triclinic Mn₈O₃₃Sb₁₆ [P1, No. 1] by r2SCAN+U → enthalpy of formation -1.65 eV atom⁻¹
5H polytype of barium iridate by r2SCAN meta-GGA → cell volume per atom 13.8 Å³ per atom [experiment: BaIrO3 (Pm-3m): volume 13.79 Å³/atom (diffraction)]